crystal	symmetry	case	functional	remark	result	lab value
AlTaO4	Pbcn	(111) surface	r²SCAN	-	γ_surf 1.48 J m⁻²	-
(010)-oriented Hg2GeSe4 surface	Pc, No. 7	-	r2SCAN+rVV10	-	γ_surf 0.27 J m⁻²	-
IrGe	Pnma, No. 62	-	r²SCAN	-	increase in Raman shift of the highest-energy Raman-allowed mode under a linear compression of 1% 9.60 1/cm	-
CdAs4	P4_12_12, No. 92	-	r2SCAN+rVV10	-	D_calc 5.67 g/cc; formation energy ΔEcp relative to the most competing phases -1 meV per atom; cohesive energy 2.79 eV per atom	-
Y3Sb2Te3	I4/mmm, No. 139	no spin	r2SCAN+rVV10	-	volume per atom 29.9 Å³ per atom	-
ZrTi3O8	P2	(021) surface	r²SCAN	-	γ_surf 1.20 J m⁻²	-
MgHf3CN3	Pm-3m, No. 221	-	r²SCAN	-	E_f -1.67 eV per atom	-
pyrite-type FeSe2	-	-	r²SCAN	-	total magnetic moment per atom 0.00 μB per atom	-
Ta4MoC4	I4/m	spin-orbit: if heavy	Eliashberg theory (on r2SCAN's linear response, with PBEsol's spin-orbit correction)	-	ξ_clean (r²SCAN, incl. spin-orbit coupling correction, if any) 864 nm; λep⟨(ħω)²⟩ in r²SCAN, including any correction for spin–orbit coupling 667 meV²	-
Ta3NbN6	P6_3/mcm, No. 193	-	r2SCAN+rVV10	-	E_f -1.03 eV per atom	-
Ta2W3Si10	C2/m	(40-3) surface	r²SCAN	-	work function Φ 4.14 eV	-
RaCr2VO6	Cmc2_1, No. 36	-	r2SCAN+U	-	E_f -2.56 eV per atom	-
CuCrO2	R-3m	temperature: 300	Boltzmann equation in r2SCAN	without scattering by spins	κl,avg at T = 300 K (r²SCAN) 66.8 W/(m K); 300 K lattice thermal conductivity (LTC) in the lowest-κ direction from r2SCAN Boltzmann transport calculations 60.08 W/(m K); lattice thermal conductivity anisotropy ratio κ_max/κ_min at 300 K (BTE, r2SCAN) 1.34	thermal conductivity 5.5 W/(m K) (polycrystal, 300 K)
(110)-oriented AlTi3V2N3 surface	P4/mmm, No. 123	-	r²SCAN	-	γ_surf 1.70 J m⁻²	-
Mg8ZnV6O24	I-4	temperature: 300	Boltzmann equation in the hybrid HSE06	-	mean phonon thermal conductivity at 300 K from Boltzmann transport with the HSE06 hybrid functional 2.81 W/(m K); HSE06 Boltzmann-transport lattice thermal conductivity κl along the poorest-conducting direction at 300 K 1.89 W/(m K); ratio of maximum to minimum directional lattice thermal conductivity at 300 K from the Boltzmann transport equation with HSE06 1.73; mean relative phonon linewidth at 300 K (HSE06) 2.9 %; relative coherence contribution to the lattice thermal conductivity at 300 K (HSE06) 31 %	-
LiDy2Rh	Fm-3m	(310) surface	GGA-PBEsol	-	γ_surf 1.08 J m⁻²	-
AgAlGeTe4	I-4	temperature: 600, bands: hse06, carriers: holes, doping: 19	strained cells' stresses (r2SCAN+rVV10)	-	longitudinal elastic constant cl (input to AMSET) 58 GPa	-
(10-14)-oriented ternary skutterudite Ge3Ir2Se3 surface	R-3, No. 148	-	r2SCAN+rVV10	-	γ_surf 1.39 J m⁻²	-
(010)-oriented monoclinic wolframite ScNbO4 surface	-	-	r²SCAN	-	γ_surf 0.96 J m⁻²	-
AlSbO4	Cmmm, No. 65	temperature: 300	Boltzmann equation in r2SCAN	-	isotropic average of the lattice thermal conductivity tensor at 300 K (Boltzmann transport, r2SCAN meta-GGA) 43.93 W/(m K); lowest directional κL at 300 K (r2SCAN) 27.7 W/(m K); lattice thermal conductivity anisotropy ratio κ_max/κ_min at 300 K (BTE, r2SCAN) 2.10; mean phonon Γ/ω at 300 K (r2SCAN BTE) 0.76 %; proportion of κL due to wave-like phonon tunnelling at 300 K (Boltzmann equation, r2SCAN) 0.62 %	-
Li4Ag2PoTe2	P-3m1, No. 164	-	r2SCAN+D4	-	D_calc 5.36 g/cc	-
Er3Fe2C3	Pnma, No. 62	double counting: fixed, bands: r2scan, kelvin: 600	r2SCAN+DMFT at 600 K with a fixed double counting	-	relative change in resistivity for a tenfold reduction in the assumed scattering rate 27 %; paramagnetic-state power factor at 600 K from dynamical mean-field theory 1.4 μW/(cm K²); paramagnetic DMFT electronic thermal conductivity at 600 K 6.8 W/(m K)	-
ScAl7P8	P-4m2, No. 115	-	r2SCANh	without LO-TO splitting	highest optical phonon frequency at Γ 493 1/cm	-
LiBa2UO4N	Cmme, No. 67	-	r²SCAN	-	B0 89 GPa	-
SrPd4Cu5Zn4	I4/mcm, No. 140	-	r²SCAN	-	G 39 GPa; modulus of elasticity 105 GPa	-
Mg2InN	P6_3/mmc, No. 194	-	r²SCAN	-	D_calc 4.34 g/cc; formation energy ΔEcp relative to the most competing phases 52 meV per atom; cohesive energy 3.22 eV per atom; density of states at the Fermi level 0.26 per eV per atom	-
Y2S3	Immm, No. 71	-	r²SCAN	-	volume per atom 26.3 Å³ per atom	Y2S3 (P21/m): volume 23.57 Å³/atom (293 K, diffraction)
RbSc2NbO6	R-3, No. 148	-	PBE0	-	electronic part of the relative permittivity (εel) 3.06; frequency of the softest optical mode at the Brillouin-zone center 45 1/cm; ω_max(Γ) with LO–TO splitting 707 1/cm	-
(010)-oriented LaTe3 surface	Cmcm, No. 63	-	r²SCAN	-	γ_surf 0.05 J m⁻²	-
CaMg2N2	P-3m1	-	HSE	-	total magnetic moment per atom 0.00 μB per atom	-
NaC4	Immm, No. 71	-	r2SCAN+rVV10, quasi-harmonic to first order	-	direction-averaged linear expansion coefficient αL(300 K) computed with the r2SCAN functional 31.9 ppm/°C; thermodynamic Gruneisen parameter γth at T = 300 K from the r2SCAN meta-GGA 1.10; constant-volume thermal pressure coefficient at 300 K from the r2SCAN functional 1.43 MPa/K	-
BaSe2	C2221	temperature: 600, bands: hse06, carriers: electrons, doping: 19	AMSET without the carriers' screening of phonons (r2SCAN's bands fitted to HSE06's, with spin-orbit coupling)	-	Fröhlich scattering fraction for electrons in the impurity-free crystal at 600 K 87 %; 1/τ_POP (electrons, pure crystal, 600 K) 253.3 per ps; electrical conductivity at an electron concentration of 10¹⁹ cm⁻³ and 600 K (AMSET) 28 S/cm; AMSET-predicted Seebeck coefficient α at 600 K for 10¹⁹ cm⁻³ electron doping -498 uV/K	-